| compound | space group | system | expt. | method | remark | result |
|---|---|---|---|---|---|---|
| CsAuZn | R3̄m | (011̄5) surface | - | r2SCAN | - | workfunction 2.17 eV |
| Pb2SnO6 | C2/m | - | - | r2SCAN | - | formation energy per atom -1.20 eV per atom |
| Cs₂Pb₂O₃ | R3̄m | - | - | HSE06 | - | formation energy per atom -1.18 eV per atom |
| Ca₇Bi₃O₂ | Cmmm | - | - | r2SCAN | - | ωp,mid/ωp,max (principal values) 0.86; flat-surface solar absorptance 68 %; luminous transmittance in daylight (10 nm film) 48 %; plasmonic figure of merit −ε′/ε″ at 633 nm 0.00; R(633 nm) 30 %; 633 nm reflectivity contrast between light polarizations 8 points |
| TlGaO₂ | R32 | - | - | r2SCAN+rVV10 | - | volumetric mass density 8.29 g/cm³; cohesive energy Ec 4.38 eV per atom |
| NiO₂ | Pnma | - | - | r2SCAN+U | - | total magnetic moment per atom 0.00 μB per atom |
| K₅O | Pmmn | - | - | r2SCAN | - | average interband ε2 from 800 to 2500 nm 3.9; volume-normalized absorption cross-section of a small spherical particle in water, averaged over λ = 700–1350 nm 62.3 μm² per μm³; volume-normalized absorption cross-section of a small spherical particle in water, averaged over λ = 400–700 nm 20.8 μm² per μm³ |
| KLaSn3Te5 | R3m | - | - | HSE06+D3 | - | total magnetic moment per atom 0.00 μB per atom |
| Zn₃SiAs₂Se₂ | P4̄m2 | temperature: 300, grain: 20 | - | r2SCAN | - | highest principal lattice thermal conductivity (LTC) at room temperature from an r2SCAN phonon BTE calculation 17.48 W m⁻¹ K⁻¹; isotopically pure average lattice thermal conductivity at room temperature (r2SCAN, BTE) 16.50 W m⁻¹ K⁻¹; fractional four-phonon contribution to the inverse lifetime of heat-carrying phonons at room temperature from Boltzmann transport theory at the r2SCAN level 12.2 %; phonon mean free path at which the normalized cumulative κL reaches 0.5 (BTE with r2SCAN, T = 300 K) 164.1 nm; lattice thermal conductivity along the a axis at room temperature from the Boltzmann transport equation with r2SCAN 17.48 W m⁻¹ K⁻¹; lattice thermal conductivity along the b axis at room temperature (BTE, r2SCAN) 17.48 W m⁻¹ K⁻¹ |
| double perovskite Cs₂AgInF₆ | - | (110) surface | - | r2SCAN | - | ionization potential 6.25 eV |
| BaNi₄O₈ | P3̄m1 | - | - | r2SCAN+U | - | calculated bandgap 0.23 eV |
| HfTaO₃N | P2₁ | - | - | HSE06 | - | static relative permittivity 19.5 |
| KW₂N₄ | Pmm2 | - | - | r2SCAN | - | cell volume per atom 14.9 Å³ per atom |
| Ba5Pd6 | Cmmm | - | - | r2SCAN | - | cell volume per atom 29.3 Å³ per atom |
| Zr₂CS₂ | P3̄m1 | - | - | r2SCAN+rVV10 | - | bulk modulus B0 59 GPa |
| Cd4TeS3 | P-43m | temperature: 300 | - | Boltzmann equation in PET-MAD, on a structure that the potential relaxed and DFT didn't | - | MLIP-BTE ⟨κ_lat⟩ at room temperature 5.35 W m⁻¹ K⁻¹; κph at room temperature along the most thermally conductive direction, from the BTE using a machine learning potential (MLP) 5.35 W m⁻¹ K⁻¹; κL along the lowest-κ direction at room temperature (MLIP, BTE) 5.35 W m⁻¹ K⁻¹; lattice thermal conductivity anisotropy ratio κ_max/κ_min at room temperature (BTE, machine-learned potential) 1.00; κL,avg (300 K, isotopically pure, BTE, MLIP) 5.44 W m⁻¹ K⁻¹; average phonon linewidth as a percentage of frequency at room temperature from a BTE calculation with a machine learning potential (MLP) 1.63 % |
| Sc₂InAl₅ | P4/mmm | - | - | r2SCAN | - | shear modulus of elasticity 69 GPa; E 165 GPa |
| K₅Na₂Sr₂Te₃ | P3̄m1 | - | - | r2SCAN+rVV10 | - | shear modulus of elasticity 4 GPa; E 9 GPa |
| alpha-PbF2 | Pnma | carriers: both | - | HSE06 | - | minimum vertical separation between the two lowest conduction bands near the CBM (HSE06) 0.11 eV; minimum direct CB1–CB2 splitting near the CBM (HSE06, up to 5 eV) 0.11 eV; smallest principal hole effective mass (HSE06) 1.37 m_0; mh* in the heaviest direction (HSE06) 1.95 m_0; valence-band DOS effective mass md* from HSE06 2.57 m_0; assured hole DOS mass mdh calculated with the HSE06 hybrid functional 2.57 m_0 |
| Zr₃PtAl₂N | Fd3̄m | (211) surface | - | PBEsol | - | surface energy per unit area 2.25 J m⁻² |
| Ac₂Ti₂O₇ | Cmc2₁ | - | - | r2SCAN | - | formation energy per atom -3.64 eV per atom |
| K2SnCl2F2 | Pnma | - | - | r2SCAN+rVV10 | - | cell volume per atom 23.9 Å³ per atom |
| Li₂ZnGa | P4̄3m | (110) surface | - | r2SCAN | - | surface energy per unit area 0.87 J m⁻² |
| (NH₄)₂K₁₀NaZn₆RhF₂₈ | P1 | (001) surface | - | r2SCAN+rVV10 | - | surface energy per unit area 0.28 J m⁻² |
| Li₃InP₂ | P4₂/nmc | - | Li3InP2 (I41/acd): band gap 1.99 eV (powder, UV-Vis reflectance) | HSE06 | - | calculated bandgap 1.83 eV |
| LaTi(BO₃)₂ | P1̄ | - | - | r2SCAN+U | the magnetic order is undecided | total magnetic moment per atom 0.10 μB per atom |
| TiTaRe₂ | P4/mmm | - | - | Meep, on r2SCAN | - | ER of the wire-grid polarizer (WGP) at 365 nm 54.4 dB; transmission of the wire grid at 365 nm 58 % |
| LiSrCu2Sb2 | P-3m1 | - | - | phonons alone in r2SCAN, at 300 K | - | electronic mean free path ℓ at room temperature calculated with r²SCAN 10.2 nm |
| ScPt₃B | Cmm2 | - | - | anisotropic Eliashberg theory in r2SCAN | - | anisotropic Eliashberg Tc (r2SCAN) 0.8 K |
| K2BeSe2 | Ibam | bands: hse06, direction: fastest, kelvin: 300, field: 100, length: 50 | - | ensemble Monte Carlo (on r2SCAN's valleys corrected by HSE06) | - | average electron velocity over the first 50 nm at 100 kV/cm 0.92 10⁷ cm/s; longitudinal electron mobility (∥ E, Monte Carlo) 110 cm² V⁻¹ s⁻¹ |
| Zr₂O | P3̄1m | spin-orbit: if heavy | - | phonons alone in r2SCAN, at 300 K | - | resistivity due to phonon scattering at room temperature, calculated with the r2SCAN functional and any correction for spin-orbit interaction 45.50 μΩ·cm; electron mean free path λ at room temperature (r2SCAN, with any SOC correction) 6.5 nm |
| Bi2HgS4 | C2/m | - | - | r2SCAN+D4 | - | total magnetic moment per atom 0.00 μB per atom |